How well do first-principles methods describe β-Ge3N4?

### Lattice constant c
| source | value | notes |
|---|---|---|
| expt. | 3.077 Å | β |
| rev-vdW-DF2 | 3.1 Å | calculated |
| PBE0 | 3.078 Å | calculated |
| PBEsol | 3.084 Å | calculated |
| rVV10 | 3.135 Å | calculated |
| r²SCAN0 | 3.061 Å | calculated |
| revTPSS | 3.105 Å | calculated |
| r²SCAN+D4 | 3.074 Å | calculated |
| BEEF-vdW | 3.12 Å | calculated |
| revPBE+D3 | 3.096 Å | calculated |
| PBE | 3.114 Å | calculated |
| HSE06 | 3.078 Å | calculated |
| r2SCAN | 3.083 Å | calculated |
| LDA | 3.064 Å | calculated |
| r²SCAN+D3 | 3.074 Å | calculated |

### Bulk modulus
| source | value | notes |
|---|---|---|
| expt. | 218 GPa | β |
| PET-MAD-S 1.6 (machine-learned potential) | 190.9 GPa | calculated |
| PET-OMat-S+D3(BJ) (machine-learned potential) | 179.2 GPa | calculated |
| PET-OMAD-S (machine-learned potential) | 183.9 GPa | calculated |
| HSE06 | 203 GPa | calculated |
| PBEsol | 187 GPa | calculated |
| PBE | 174.3 GPa | calculated |
| r²SCAN+rVV10 | 202 GPa | calculated |
| the RPA on the bulk modulus (on r²SCAN's orbitals) | 202 GPa | calculated |
| SevenNet-l3i5 (machine-learned potential) | 166.2 GPa | calculated |
| r2SCAN | 199 GPa | calculated |

### Lattice constant a
| source | value | notes |
|---|---|---|
| expt. | 8.028 Å | β |
| expt. | 8.038 Å | powder |
| expt. | 8.032 Å | β |
| expt. | 8.032 Å | powder diffraction |
| r²SCAN0 | 7.99 Å | calculated |
| LAK | 8.119 Å | calculated |
| r²SCAN+rVV10 | 8.028 Å | calculated |
| RPBE | 8.184 Å | calculated |
| PBE | 8.128 Å | calculated |
| vdW-DF3-opt2 | 8.085 Å | calculated |
| PBE0 | 8.034 Å | calculated |
| LDA | 8.001 Å | calculated |
| r2SCAN | 8.051 Å | calculated |
| r²SCAN+D3 | 8.023 Å | calculated |
| B3LYP | 8.097 Å | calculated |
| PBEsol | 8.057 Å | calculated |
| optB86b-vdW | 8.088 Å | calculated |
| HSE06 | 8.031 Å | calculated |